Computed values

Within MACE-MPA-0 (machine-learned potential), the Nb-Mo-Ru-Co compound Nb3MoRu5Co3 (Pmm2, orthorhombic) (uniaxial [001] strain of +2%, laterally clamped) is found to have a strain-induced change in total energy of 5.023 meV/atom and a uniaxial stress σ (positive in tension) of 5.553 GPa.

Sn2HfZrO6 (P4mm) was studied in HSE06@PBE, where its theoretical band gap E_g equals 2.20 eV.

Within LDA, the indium aluminum arsenide InAl2As3 (C222, orthorhombic) ([010] axis strained uniaxially by -0.8%) is found to have a theoretical band gap E_g of 0.99 eV.

the ruthenium cobalt silicide RuCo3Si4 (R3, rhombohedral) (biaxially strained by -1.5% in the (0001) plane) was studied in CHGNet 0.3.0 (machine-learned potential), where its strain-induced change in total energy equals 4.466 meV/atom and its average in-plane normal stress (+ tensile, − compressive) equals -4.132 GPa.

Within PBE, WTeO6 (R-3, rhombohedral) (remark: doubtful) is found to have an optical anisotropy Δn (n_e − n_o) of 0.067.

WSn2SiO8 (R3m, rhombohedral) was studied in PET-MAD-S 1.6 (machine-learned potential), where its cell volume per atom equals 26.3 Å³/atom.

Within LAK, a 2D slab of hafnium telluride HfTe5 (in-plane ε_xx = ε_yy = -1.5%) is found to have a work function φ of 4.21 eV.

ordered Si0.5Ge0.5 (P3m1, trigonal) (uniaxial [0001] strain of +1.5%, laterally clamped) was studied in PBEsol (remark: doubtful: the gap is so narrow that the bands may be crossed or inverted), where its theoretical band gap E_g equals 0.09 eV. In the lab, Si0.5Ge0.5 (alloy, amorphous) shows an optical gap of 1.45 eV (film, hydrogenated a-Si,Ge:H, about 50 at.% Ge, glow discharge, Tauc plot).

the copper gallium selenide CuGaSe2 (I4_1/amd, tetragonal) was studied in r2SCAN, where its N(E) within ~0.2 eV of E_F equals 0.359 states/eV per atom.

Within GW (G0W0@PBE), Mo2SSe2Te (P3m1, trigonal) (+1.5% biaxial (0001) strain at constant perpendicular cell length) (remark: doubtful) is found to have a theoretical band gap E_g of 0.98 eV.

Within PBEsol, the scandium niobium carbide ScNbC2 (R-3m, rhombohedral) (biaxially strained by +0.5% in the (0001) plane) is found to have a N(E) within ~0.2 eV of E_F of 0.162 states/eV per atom, an average electron speed at the Fermi level of 5.275 10⁵ m/s, a strain-induced change in total energy of 0.849 meV/atom and an average in-plane normal stress (+ tensile, − compressive) of 2.492 GPa.

3C-SiC (F-43m, cubic) (biaxially strained by +3% in the (001) plane) was studied in PBEsol, where its min. optical phonon freq. at Γ (imag. as negative) equals 747.0 cm-1, its orientationally averaged electronic relative permittivity ε_r,∞ equals 7.216, its orientationally averaged refractive index in the long-wavelength limit equals 2.686 and its optical anisotropy Δn (n_e − n_o) equals -0.039. In experiments on unstrained SiC (6-layer polytype, P63mc), the size of the birefringence is 0.043 (at 589 nm, Thibault's sodium-light value). In experiments on unstrained SiC (F-43m), the electronic permittivity is 6.52. In experiments on unstrained SiC (β (zincblende), F-43m), the refractive index is 2.64.